Simulation summary

Crystal & Space group & System & Functional & Cell volume per atom [A^3/atom] & measured \\
\hline
TiMo2Nb3C3 & R3 & - & HSE12 & 13.0 & - \\
TiNbMo$_{3}$Al & Amm2 & - & DFT-r2SCAN & 15.9 & - \\
Mn2B & I4/mcm & +2% biaxial strain in the (100) plane & DFT (LDA) & 8.5 & unstrained Mn2B (I4/mcm): volume = 9.29 Å³/atom (diffraction) \\
L12 Pt$_{3}$In & - & - & MACE-MPA-0 (machine-learned potential) & 16.7 & volume = 15.86 Å³/atom (diffraction) \\
La4Ga3Si5 & Cm & - & DFT-HSE06 & 22.2 & - \\
Cs$_{2}$AcLaSeS$_{3}$ & Pm & - & PET-MAD-S 1.6 (machine-learned potential) & 34.3 & - \\
ScAlN$_{2}$ & P-4m2 & under 4.5 GPa & DFT-PBEsol & 12.0 & - \\
9R copper & - & - & EAM (force field) & 11.8 & Cu (Fm-3m): volume = 11.83 Å³/atom (diffraction) \\
Ti$_{3}$Pt & P6$_{3}$/mmc & - & HSE12s & 16.1 & Ti3Pt (Pm-3n): volume = 15.91 Å³/atom (diffraction) \\
SrLi2SiTe4 & I-42m & +0.8% biaxial strain in the (001) plane & DFT-HSE06 & 30.2 & - \\
TiSnO4 & I41md & - & DFT-r2SCAN & 11.3 & - \\
Al3PBi2 & P3m1 & - & DFT-PBEsol & 27.7 & - \\